DFT results

compound  symmetry  system  lab value  functional  remark  cell volume per atom [A^3/atom]
NiAs-type TiAs  -  biaxially strained by +1.6% in the (0001) plane  -  MS2  -  17.6
FeSi  P6_3/mmc, #194  starting prototype: wurtzite  -  vdW-DF  doubtful  16.6
InAl3Sb4  Pmm2  -  -  PBE+D3(BJ)  -  30.7
CsCl-type CsI  Pm-3m, #221  P = 4 GPa  CsI (Pm-3m) at ambient pressure: volume = 47.62 Å³/atom (diffraction)  PBEsol+D3(BJ)  -  36.2
ordered ZnS0.25Se0.5Te0.25  Pm, #6  -  -  PET-OMat-S+D3(BJ) (machine-learned potential)  -  23.1
L12 TiZn3  Pm-3m, #221  -  volume = 15.20 Å³/atom (diffraction)  r2SCAN  -  14.6
In5GaAs6  P3m1  -  -  PBE  -  28.7
GeS2  P4_2/nmc, #137  -  GeS2 (I-42d): volume = 22.88 Å³/atom (diffraction)  PBE+D3(BJ)  -  22.0
rhombohedral CsGeBr3  R3m, #160  -  -  PET-OMAD-S (machine-learned potential)  -  33.5
hexagonal diamond Si  -  biaxially strained by +0.5% in the (10-10) plane  unstrained Si (Fd-3m): volume = 20.02 Å³/atom (298 K, diffraction)  LDA  -  19.7
Ni2PI  P-6m2, #187  -  -  PET-OMat-S (machine-learned potential)  -  16.8
zincblende GaN  -  biaxially strained by +2.4% in the (001) plane  unstrained GaN (P63mc): volume = 11.52 Å³/atom (diffraction)  PBE  -  12.1
ZrSiO4  I41/amd  -  volume = 10.90 Å³/atom (diffraction)  WC  -  10.9
ordered In0.8Al0.2N  C2/m, #12  biaxially strained by -2% in the (001) plane  -  MACE-MPA-0+D3(BJ) (machine-learned potential)  -  11.5
ordered Ga1.5Al0.5O3  Cm, #8  -1% strain applied along the [001] axis  -  SevenNet-0+D3(BJ) (machine-learned potential)  -  10.3
Ti5C2N3  R-3m, #166  -  -  PBEsol  -  9.5